Simulation summary

SrBeCm2O5 (C2) by r²SCAN -> mean atomic volume 13 Å³/atom
TaCo$_{2}$Al$_{5}$ (I4/mmm, no. 139) by r²SCAN -> density 6.68 g/cm3, E$_{hull}$ (compound itself excluded from the hull) 23 meV atom⁻¹, cohesive energy E$_{c}$ 4.85 eV/atom, density of states at the Fermi level 0.14 per eV per atom
Na$_{2}$UTiO$_{6}$ (R$\bar{3}$, no. 148) by the RPA on the volume (on PBEsol's orbitals) -> RPA equilibrium volume 12.39 Å³/atom
Mg$_{3}$FeH$_{6}$ (P6$_{3}$/mmc, no. 194) by r²SCAN -> mean atomic volume 9 Å³/atom
Ti$_{3}$HgN (Cmcm, no. 63) by r²SCAN -> net magnetization 0.0 μB per atom
W$_{2}$HBr$_{5}$ (Amm2, no. 38) by r2SCAN+U+rVV10 -> density 5.70 g/cm3, E$_{hull}$ (compound itself excluded from the hull) 104 meV atom⁻¹
CdNi$_{2}$O$_{4}$ (Imma, no. 74) by r2SCAN+U -> mean atomic volume 11 Å³/atom
MnGeO$_{3}$ (R3c, no. 161) by r2SCAN+U -> enthalpy of formation -1.9 eV/atom
YbNiH$_{6}$ (R$\bar{3}$m, no. 166) by r²SCAN -> density 6.33 g/cm3, cohesive energy E$_{c}$ 2.83 eV/atom, density of states at the Fermi level 0.319 per eV per atom
Rb$_{2}$BaCrSe$_{4}$ (Fmm2, no. 42) by r²SCAN -> mean atomic volume 33 Å³/atom
FeCo$_{2}$Ni$_{2}$Al$_{3}$ (Pn$\bar{3}$m, no. 224) by r²SCAN -> largest atomic magnetic moment 3.14 μ_B, volume magnetization μ$_{0M}$ 0.86 T, spin polarization ratio at the Fermi energy (absolute value) 38 %, ferromagnetic stabilization energy relative to the lowest competing magnetic order 71 meV per magnetic atom
Cs2RuAsH6 (P-3m1) by r²SCAN -> enthalpy of formation 0.0 eV/atom
MgTi$_{2}$CN$_{2}$ (P$\bar{3}$m1, no. 164) by r2SCAN+rVV10 -> mean atomic volume 10 Å³/atom
ThPdPtGe2 (P4/nmm) by GGA-PBE -> mean atomic volume 19 Å³/atom
Re$_{2}$O$_{5}$ (C2/c, no. 15) by GGA-PBE -> K$_{0}$ 166 GPa
Rb$_{2}$SiF$_{6}$ (P$\bar{3}$m1, no. 164) by HSE -> calculated E$_{g}$^dir 9.67 eV
NdDyMg2 (P4/mmm) by r²SCAN (remark: 4f moments left out) -> net magnetization 0.0 μB per atom
SrIn$_{4}$ (Pnnm, no. 58) by r²SCAN -> calculated bandgap energy 0.0 eV
MnPdSn (F-43m) by r²SCAN -> density 7.80 g/cm3, cohesive energy E$_{c}$ 3.89 eV/atom, density of states at the Fermi level 0.571 per eV per atom
monoclinic NiP$_{2}$ by HSE06 with spin-orbit coupling -> calculated bandgap energy 1.2 eV [measured: band gap 0.73 eV (optical absorption edge at room temperature)]
NpFeSi2 (Cmcm) by r²SCAN -> calculated bandgap energy 0.0 eV
Be$_{3}$HCl$_{5}$ (Cc, no. 9) by r²SCAN -> r2SCAN electronic dielectric constant 2.41
Fe$_{5}$B$_{2}$P (I4/mcm, no. 140) by GGA-PBE -> net magnetization 1.1 μB per atom [measured: saturation moment per atom 1.075 μB (tetragonal Cr5B3-type, single crystal, magnetisation)]
Si(NH3)H2I2 (Pmn21) by PBE+D3 -> density 2.86 g/cm3